We ran BLYP on alpha′-Ag3In (space group Pm-3m) (remark: doubtful: it includes the strain energy of another functional's geometry) and found that its formation energy is 0.05 eV/atom.
When tetragonal ordered Ge0.5Si0.5O2 (space group I-4) is calculated with PBE+D3(BJ) (remark: doubtful: it includes the strain energy of another functional's geometry), the formation energy is -2.12 eV/atom.
When cubic Rb2BiAsO6 (space group Fm-3m) is calculated with revPBE, the formation energy is -0.85 eV/atom.
When Cd2AsI (space group P3m1) is calculated with DFT-LDA, the formation energy is -0.31 eV/atom.
When hexagonal BAs (boron arsenide) (space group P63/mmc) is calculated with PET-OMat-S (machine-learned potential) (remark: doubtful: it includes the strain energy of another functional's geometry), the formation energy is 0.40 eV/atom.
When a nanosheet of 2H-vanadium disulfide (space group P63/mmc) (1L nanosheet) is calculated with SevenNet-0 (machine-learned potential) (remark: doubtful: it includes the strain energy of another functional's geometry), the formation energy is -0.84 eV/atom.
When tetragonal Sr4ZrSn3O12 (space group P4/m) is calculated with DFT-LDA (remark: doubtful: it includes the strain energy of another functional's geometry), the formation energy is -2.91 eV/atom.
We ran PET-OMAD-S (machine-learned potential) on a nanosheet of 2H-tungsten ditelluride (1L nanosheet) (remark: doubtful: it includes the strain energy of another functional's geometry) and found that its formation energy is -0.03 eV/atom.
When N-phase sodium niobate is calculated with GGA-PBE (remark: doubtful: it includes the strain energy of another functional's geometry), the formation energy is -2.47 eV/atom. As measured, NaNbO3 (rhombic, Pbcm) has a formation enthalpy of -1325 kJ/mol (298 K).
When cubic TeSe7 (space group Pm-3m) is calculated with GGA-PBEsol, the formation energy is 0.10 eV/atom.
We ran r²SCAN on tetragonal SnSi2Ge3 (space group I-4m2) and found that its formation energy is 0.07 eV/atom.
We ran GGA-PBEsol on monoclinic Ca2Pd2In (space group C2/c) and found that its formation energy is -0.71 eV/atom.
When monoclinic hafnium oxide is calculated with MACE-MPA-0+D3(BJ) (machine-learned potential), the formation energy is -3.80 eV/atom. When it is measured, the formation enthalpy is -1145 kJ/mol (298 K, Barin thermochemical tables).
We ran MACE-MPA-0 (machine-learned potential) on rhombohedral ordered Sn0.25Ge0.75 (space group R3m) and found that its formation energy is 0.04 eV/atom.
We ran GGA-PBE on orthorhombic ordered AlP0.75Sb0.25 (space group Pmm2) and found that its formation energy is -0.47 eV/atom.
We ran DFT-LDA on LaPdGa3 (space group I-4m2) and found that its formation energy is -0.74 eV/atom.